Q: What does r²SCAN give for wurtzite AlP?
A: The bulk modulus is 90 GPa.
As measured, AlP (F-43m) has a bulk modulus of 95 GPa.

Task: estimate the GGA-PBEsol result for AgIn5Te8 (C2) (at 2 GPa).
Answer: maximum distance from In to its first-shell neighbors 2.847 Å and relative volume change -5.997 %

Q: What does GGA-PBEsol give for Cd2PI (R3m) (-0.75% biaxial strain in the (0001) plane)?
A: The relative change in the (0001) interplanar spacing is 0.479 %.

Q: What does PET-OMAD-S (machine-learned potential) give for In2AsSb (R-3m)?
A: The atomic volume is 25.0 A^3/atom.

Q: What does GGA-PBEsol give for Cl3CsIn (P63/mmc)?
A: The calculated band gap E_g is 0.00 eV.
In experiments on Cl3CsIn (charge-ordered distorted double perovskite, I4/m), the optical gap is 3.0 eV (300 K, optical absorbance).

Q: What does WC give for Ge2Na (P-3m1)?
A: The θ_D from the mean sound velocity is 234.1 K.

Q: What does PET-MAD-S 1.6 (machine-learned potential) give for a sheet of MoSe2 (+0.5% uniaxial strain along a shortest lattice vector)?
A: The softest optical mode frequency at q = 0 (negative if unstable) is 154.6 cm-1.

Task: estimate the PET-MAD-S 1.6 (machine-learned potential) result for CNTa4 (P312) (+1.6% biaxial strain in the (11-20) plane).
Answer: E(ε) − E(0) 8.681 meV atom⁻¹ and average in-plane stress (σ_xx + σ_yy)/2 (tensile > 0) 6.398 GPa

Q: What does MACE-MPA-0 (machine-learned potential) give for Ba2ScTaO6 (Fm-3m)?
A: The atomic volume is 14.4 A^3/atom.

Q: What does GGA-PBEsol give for CaSnTl2 (P4/mmm)?
A: The average DOS within approximately ±0.2 eV of the Fermi level is 0.518 states/eV per atom.

Task: estimate the PBE+D3(BJ) result for Al2Se2Te (R3m).
Answer: heat of formation -0.60 eV atom⁻¹

Task: estimate the GGA-PBEsol result for Al2PSb (R3m).
Answer: cell parameter a 4.105 Å, c 20.25 Å, ρ 3.485 g/cm^3 and mean NN distance 2.450 Å

Task: estimate the MACE-MPA-0 (machine-learned potential) result for C3HfTi2 (I4/mmm).
Answer: elastic tensor component C44 171.3 GPa, VRH Poisson's ratio 0.189, longitudinal sound velocity v_l (polycrystalline) 8.053 km s⁻¹, isotropic aggregate V_S 4.989 km s⁻¹ and θ_D from the mean sound velocity 733.7 K

Task: estimate the LDA result for ReS4V (P-3m1).
Answer: magnetization M 0.04 μB/atom

Q: What does PBEsol0 give for GaN3ScY (Imm2)?
A: The calculated lowest direct bandgap is 3.339 eV.

Q: What does GGA-PBEsol give for Al2O6YYb (P-3m1)?
A: The θ_D from the mean sound velocity is 577.1 K.

Task: estimate the r²SCAN result for NaGa4 (I4/mmm) (-2.4% biaxial strain in the (001) plane).
Answer: atomic volume 18.8 A^3/atom
In the lab, unstrained NaGa4 (I4/mmm) shows a volume of 19.96 Å³/atom (diffraction).

Task: estimate the GFN1-xTB (tight binding) result for GeSiSn2 (R3m).
Answer: G_H 25.16 GPa, aggregate Young's modulus Y (VRH) 67.25 GPa, elastic tensor component C11 105.3 GPa, elastic tensor component C12 53.63 GPa, elastic tensor component C13 46.32 GPa and elastic tensor component C33 114.8 GPa

Q: What does GGA-PBEsol give for CHfNTi3 (Amm2)?
A: The atomic volume is 13.2 A^3/atom.

Task: estimate the LDA result for δ-HfN (remark: without LO-TO splitting).
Answer: ω_max(Γ) 519 cm-1

Q: What does vdW-DF give for Ga2In2SSe3 (P3m1) (-1% biaxial strain in the (0001) plane)?
A: The electron band mass is 0.13 m_e.

Q: What does MACE-MPA-0 (machine-learned potential) give for WMo (Cmmm)?
A: The atomic volume is 15.8 A^3/atom.

Task: estimate the PET-OMat-S (machine-learned potential) result for NbTiSi4 (Amm2) (remark: without LO-TO splitting).
Answer: ω_max(Γ) 437 cm-1

Q: What does WC give for FeNi2O6Sb (R3) (+2% biaxial strain in the (0001) plane) (remark: doubtful)?
A: The average DOS within approximately ±0.2 eV of the Fermi level is 0.379 states/eV per atom and the spin polarization P close to the Fermi level is -99.95 %.

Q: What does GW (G₀W₀@PBE) give for Al2InN4Sc (Pm)?
A: The calculated lowest direct bandgap is 3.448 eV.

Q: What does rev-vdW-DF2 give for a nanosheet of CdSe?
A: The ionization energy is 5.17 eV.

Q: What does GGA-PBEsol give for GaAl2P3 (C222)?
A: The cell parameter a is 5.461 Å, the lattice parameter b is 16.38 Å, the c is 5.460 Å, the ρ is 2.946 g/cm^3 and the mean NN distance is 2.363 Å.

Task: estimate the MACE-MPA-0 (machine-learned potential) result for Hf2N3V (P2/m).
Answer: bulk modulus 240 GPa

Task: estimate the rev-vdW-DF2 result for Al3B3N5P (P3m1).
Answer: calculated lowest direct bandgap 1.118 eV

Task: estimate the RPBE result for CoCu (P-6m2).
Answer: magnetization M 0.80 μB/atom

Task: estimate the GGA-PBEsol result for NSc (Fm-3m) (on the lattice of NbN).
Answer: average DOS within approximately ±0.2 eV of the Fermi level 0.036 states/eV per atom

Q: What does PBE+D3(BJ) give for W4SSe7 (P3m1)?
A: The atomic volume is 19.7 A^3/atom.